CoFePt2Ni4 [Pmmm, #47] / SCAN / N(E) within ~0.2 eV of EF 0.770 states/eV per atom / DOS spin polarization near EF -61.23 % / maximum local spin moment 3.248 μB
Ti2AgAl [P4/mmm, #123] / LDA / N(E) within ~0.2 eV of EF 1.113 states/eV per atom / average electron speed at the Fermi level 2.720 10⁵ m/s
SnSi4Ge5 [R3m, #160], +2% (0001) biaxial strain, out-of-plane dimension fixed / MACE-MPA-0 (machine-learned potential) / energy relative to the unstrained structure 8.730 meV atom⁻¹ / direction-averaged in-plane stress σip (positive for tension) 2.874 GPa
Ni2PAsSe6 [Cm, #8], -1.2% isotropic strain within the (001) plane / rev-vdW-DF2 / N(E) within ~0.2 eV of EF 0.706 states/eV per atom / energy relative to the unstrained structure 2.778 meV atom⁻¹ / direction-averaged in-plane stress σip (positive for tension) -1.775 GPa
NaLaTi2O6 [I-42m, #121], -2.4% isotropic strain within the (001) plane / PBEsol (remark: without LO-TO splitting) / top zone-centre optical mode 844 1/cm
HfTa2C3 [P-3m1, #164], -2.4% isotropic strain within the (0001) plane / SevenNet-0 (machine-learned potential) / volume per atom 11.4 Å³ per atom
Ge2In2O5 [P-3m1] / rSCAN / calculated Eg (direct) 0.679 eV
ZnSiN2 [P3m1], +1.2% biaxial strain in the (0001) plane / GLLB-SC / calculated bandgap 1.68 eV
Pb6OTe5 [C2/m, #12] / PBE (remark: doubtful) / effective mass of electrons 0.15 m0
AlB3N4 [Imm2, #44], at 1.5 GPa / r2SCAN+D3(BJ) (remark: doubtful) / harmonic average of the effective mass of holes over crystal directions 1.128 m0
Sn2Cd4Se3Te3 [P3m1, #156] / PBEsol (remark: doubtful) / effective mass of electrons 0.19 m0
GeSi5N8 [I-4] / r2SCAN / calculated Eg (direct) 4.434 eV
NaSi2N3 [Cmc2_1, #36], uniaxial strain ∥ [010]: -1.6% / PET-OMAD-S (machine-learned potential) / volume per atom 10.5 Å³ per atom [expt.: unstrained NaSi2N3 (Cmc21): volume = 10.59 Å³/atom (293 K, diffraction)]
Cu3Fe [Fm-3m, #225], in the Ni3Fe lattice / AM05 / total magnetic moment per atom 0.67 μ_B/atom
zinc blende GaN, +1.2% isotropic strain within the (001) plane / GW (G₀W₀@PBE) / calculated bandgap 2.76 eV [expt.: unstrained GaN (zincblende, F-43m): band gap = 3.24 eV (300 K, direct)]
ScGaS2Se [P2/m, #10] / PBE (remark: doubtful) / N(E) within ~0.2 eV of EF 0.087 states/eV per atom
Ni3Au [R-3m], +0.75% shear strain between [1-100] and [11-20] / SevenNet-l3i5 (machine-learned potential) / energy relative to the unstrained structure 0.137 meV atom⁻¹ / σ_shear 0.446 GPa
YbNbO4 [Cmmm, #65] / PBE0 (remark: 4f levels left out) / calculated bandgap 4.48 eV [expt.: YbNbO4 (monoclinic fergusonite, C2/c): band gap = 4.9 eV (powder, UV-vis diffuse reflectance)]
CdHgSe2 [P3m1] / Stillinger-Weber (force field) (remark: without LO-TO splitting) / top zone-centre optical mode 249 1/cm
zinc blende HgSe, +2.4% isotropic strain within the (111) plane / PBEsol+D3(BJ)-ATM / energy relative to the unstrained structure 8.502 meV atom⁻¹ / direction-averaged in-plane stress σip (positive for tension) 2.046 GPa
ZrGe3O8 [P2/c], P2/c order with 50% unlike pairs / PBE / volume per atom 12.1 Å³ per atom
InGa2Al3N6 [P3m1, #156], -2.4% isotropic strain within the (11-20) plane / HSE06@PBE / calculated Eg (direct) 2.309 eV
10H-ZnS / r2SCAN / volume per atom 19.6 Å³ per atom [expt.: volume = 19.76 Å³/atom (10-layer polytype, diffraction)]
CoRu3Ge2Si2 [Pm, #6] / MACE-MPA-0 (machine-learned potential) / heat of formation -0.40 eV/atom